{"compound": "WTa5Ag2", "space_group": "P-4m2", "method": "HSE", "density of states within about 0.2 eV of the Fermi energy [states/eV per atom]": 0.957}
{"compound": "Nb4Mo3Ni2", "space_group": "P-3m1", "system": "-2.25% uniaxial strain along [1-100]", "method": "DFT-LDA", "density of states within about 0.2 eV of the Fermi energy [states/eV per atom]": 1.081}
{"compound": "Sc3Sb2Te", "space_group": "P-3m1", "method": "OFR2", "density of states within about 0.2 eV of the Fermi energy [states/eV per atom]": 0.378}
{"compound": "Mn3Fe3Pt2Ni2", "space_group": "P4mm", "method": "optB88-vdW", "density of states within about 0.2 eV of the Fermi energy [states/eV per atom]": 0.798, "spin polarization around the Fermi energy [%]": -5.23, "max. atomic spin moment ms [μB]": 3.493}
{"compound": "TaRuPd4", "space_group": "F-43m", "method": "HISS", "density of states within about 0.2 eV of the Fermi energy [states/eV per atom]": 0.377, "spin polarization around the Fermi energy [%]": -40.93, "max. atomic spin moment ms [μB]": 2.291}
{"compound": "Sc4AsS4", "space_group": "C2/m", "method": "HSEsol", "density of states within about 0.2 eV of the Fermi energy [states/eV per atom]": 0.201}
{"compound": "CrRu2Ir6", "space_group": "C2/m", "method": "r2SCAN+rVV10", "density of states within about 0.2 eV of the Fermi energy [states/eV per atom]": 0.862}
{"compound": "CoAu3Al4", "space_group": "P-3m1", "method": "GGA-PBEsol", "density of states within about 0.2 eV of the Fermi energy [states/eV per atom]": 0.503}
{"compound": "AgCu", "space_group": "P4/mmm", "system": "+1% uniaxial strain along [100]", "method": "HSE", "density of states within about 0.2 eV of the Fermi energy [states/eV per atom]": 0.225}
{"compound": "BaCuSO", "space_group": "Pmmm", "system": "-1.5% uniaxial strain along [001]", "method": "DFT-LDA", "density of states within about 0.2 eV of the Fermi energy [states/eV per atom]": 0.398, "average electron speed at the Fermi level [10⁵ m/s]": 4.460}
{"compound": "Ta3Pd", "space_group": "Cmmm", "system": "at 4 GPa", "method": "MN12-L", "density of states within about 0.2 eV of the Fermi energy [states/eV per atom]": 0.901, "average electron speed at the Fermi level [10⁵ m/s]": 4.211}
{"compound": "CaNi2Ga", "space_group": "P63/mmc", "system": "on the lattice of LaNi2Ga", "method": "r²SCAN", "density of states within about 0.2 eV of the Fermi energy [states/eV per atom]": 0.620}
{"compound": "SmGd2AlN", "space_group": "P4/mmm", "method": "LDA (VWN)", "density of states within about 0.2 eV of the Fermi energy [states/eV per atom]": 2.635, "spin polarization around the Fermi energy [%]": 76.79, "max. atomic spin moment ms [μB]": 7.025}
{"compound": "Ti2Ru6C", "space_group": "Fm-3m", "method": "r²SCAN", "density of states within about 0.2 eV of the Fermi energy [states/eV per atom]": 0.856}
{"compound": "Sr2Ni6Sn", "space_group": "C2/m", "system": "+0.5% uniaxial strain along [100]", "method": "HSE03", "density of states within about 0.2 eV of the Fermi energy [states/eV per atom]": 0.353, "strain energy Es [meV atom⁻¹]": 0.092, "longitudinal stress in uniaxial tension (+) or compression (−) [GPa]": 0.202}
{"compound": "URe2", "space_group": "Fd-3m", "method": "PBEsol+SOC", "remark": "doubtful", "density of states within about 0.2 eV of the Fermi energy [states/eV per atom]": 2.124, "max. atomic spin moment ms [μB]": 0.085, "largest orbital moment magnitude on any atom [μB]": 0.094}
{"compound": "RuNiCu5Al", "space_group": "Pmm2", "method": "LAK", "density of states within about 0.2 eV of the Fermi energy [states/eV per atom]": 0.716}
{"compound": "Ge3Sn2C3", "space_group": "P-6m2", "method": "DFT-LDA", "density of states within about 0.2 eV of the Fermi energy [states/eV per atom]": 0.362}
{"compound": "Mo3Co2Ni", "space_group": "P-6m2", "system": "on the lattice of Mo3Ru2Ni", "method": "HSE", "density of states within about 0.2 eV of the Fermi energy [states/eV per atom]": 0.634, "spin polarization around the Fermi energy [%]": 12.12, "max. atomic spin moment ms [μB]": 2.051}
{"compound": "Nb4AlSn", "space_group": "I422", "method": "r²SCAN", "density of states within about 0.2 eV of the Fermi energy [states/eV per atom]": 0.841, "Hill shear modulus [GPa]": 65.51, "isotropic Young's modulus in the Voigt–Reuss–Hill (VRH) scheme [GPa]": 172.8, "c11 [GPa]": 238.7, "c12 [GPa]": 134.3, "c13 [GPa]": 110.3}
{"compound": "Pb2CGe", "space_group": "R3m", "method": "WC", "density of states within about 0.2 eV of the Fermi energy [states/eV per atom]": 0.241, "average electron speed at the Fermi level [10⁵ m/s]": 5.681}
{"compound": "YOs2GeP", "space_group": "I4mm", "method": "r²SCAN", "density of states within about 0.2 eV of the Fermi energy [states/eV per atom]": 0.344}
{"compound": "ordered In0.5Ga0.5As0.5Sb0.5", "space_group": "P4/mmm", "system": "at 1 GPa", "method": "r2SCAN+rVV10", "density of states within about 0.2 eV of the Fermi energy [states/eV per atom]": 0.525, "average electron speed at the Fermi level [10⁵ m/s]": 8.393}
{"compound": "ordered Cd0.5Zn0.5SnO2", "space_group": "Cmmm", "method": "GGA-PBEsol", "density of states within about 0.2 eV of the Fermi energy [states/eV per atom]": 0.103}
{"compound": "L12 Ni3Fe", "space_group": "Pm-3m", "method": "GGA-PBEsol", "density of states within about 0.2 eV of the Fermi energy [states/eV per atom]": 0.757, "spin polarization around the Fermi energy [%]": -58.75, "Hill shear modulus [GPa]": 107.2, "isotropic Young's modulus in the Voigt–Reuss–Hill (VRH) scheme [GPa]": 277.2, "c11 [GPa]": 313.9, "c12 [GPa]": 178.0, "experiment": "C11 250.8 GPa (rectangular parallelepiped resonance), C12 148 GPa (298 K)"}
{"compound": "Ti3Ru2Ga3", "space_group": "P-62m", "method": "optB88-vdW", "density of states within about 0.2 eV of the Fermi energy [states/eV per atom]": 0.698}
{"compound": "VPt3", "space_group": "Pm-3m", "method": "v2-sregTM", "density of states within about 0.2 eV of the Fermi energy [states/eV per atom]": 0.950, "spin polarization around the Fermi energy [%]": 67.02, "max. atomic spin moment ms [μB]": 1.437, "experiment": "VPt3 (phase not stated): ordered moment 1 μB (for V, 1.7 K, atomically ordered)"}
{"compound": "HfTi2Cr2N5", "space_group": "R3m", "system": "-3.6% biaxial strain in the (10-10) plane", "method": "GGA-PBEsol", "density of states within about 0.2 eV of the Fermi energy [states/eV per atom]": 0.342, "spin polarization around the Fermi energy [%]": -14.33, "max. atomic spin moment ms [μB]": 1.756, "strain energy Es [meV atom⁻¹]": 42.40, "mean in-plane normal stress in the tension-positive convention [GPa]": -21.14}
{"compound": "Ag6Cu", "space_group": "R-3", "method": "PBEsol+SOC", "density of states within about 0.2 eV of the Fermi energy [states/eV per atom]": 0.270}
{"compound": "NaAuTe2", "space_group": "C2/m", "method": "HSE", "density of states within about 0.2 eV of the Fermi energy [states/eV per atom]": 0.127}
{"compound": "Y2Pt3PdCd2", "space_group": "P3m1", "method": "r²SCAN", "density of states within about 0.2 eV of the Fermi energy [states/eV per atom]": 0.376, "Hill shear modulus [GPa]": 39.44, "isotropic Young's modulus in the Voigt–Reuss–Hill (VRH) scheme [GPa]": 106.9, "c11 [GPa]": 182.8, "c12 [GPa]": 106.7, "c13 [GPa]": 87.95}
{"compound": "Zr2NiSbP", "space_group": "P6_3/mmc", "system": "on the lattice of Zr2NiAsP", "method": "LAK", "remark": "doubtful", "density of states within about 0.2 eV of the Fermi energy [states/eV per atom]": 0.334}